We ran r²SCAN on monoclinic KZn4(BO3)3 (#13) and found that its lattice parameter a is 6.891 Å, its lattice constant b is 4.990 Å, its length of lattice vector c is 12.508 Å and its angle between the a and c axes is 92.81 deg.

We ran revPBE+D3 on triclinic La4Cu6MnS10 (#2) (remark: D3 may have made this false) and found that its lattice parameter a is 6.362 Å, its lattice constant b is 7.229 Å, its length of lattice vector c is 8.710 Å, its angle between the b and c axes is 83.24 deg, its angle between the a and c axes is 74.36 deg and its interaxial angle gamma is 89.98 deg.

We ran LAK on zinc-blende InSb (F-43m) and found that its lattice parameter a is 6.712 Å. Experimentally, InSb (F-43m) has a = 6.479 Å (298 K).

When orthorhombic RbCu2VS4 (#40) is calculated with r²SCANh, the lattice parameter a is 7.415 Å, the lattice constant b is 18.394 Å and the length of lattice vector c is 5.399 Å. As measured, it has a = 7.382, b = 18.187, c = 5.413 Å (293 K, diffraction, on the paper's own axes).

We ran vdW-DF3-opt2 on fluorite-type lutetium dihydride and found that its lattice parameter a is 4.988 Å. When it is measured, a = 5.032 Å (cubic fluorite, powder XRD).

When KTP-type thallium titanyl phosphate is calculated with BLYP, the lattice parameter a is 13.266 Å, the lattice constant b is 6.642 Å and the length of lattice vector c is 10.786 Å. In experiments on TlTiO(PO4) (Pna21), a = 12.906, b = 6.468, c = 10.519 Å (293 K, diffraction, on the paper's own axes).

We ran vdW-DF3-opt2 on inyoite (CaB3O3(OH)5·4H2O) (remark: it relaxed far from the starting structure) and found that its lattice parameter a is 8.319 Å, its lattice constant b is 11.323 Å, its length of lattice vector c is 10.888 Å and its angle between the a and c axes is 113.30 deg.

When cubic CeRh3 (#221) is calculated with RPBE, the lattice parameter a is 4.089 Å. Experiment gives it a = 4.02 Å (Cu3Au type).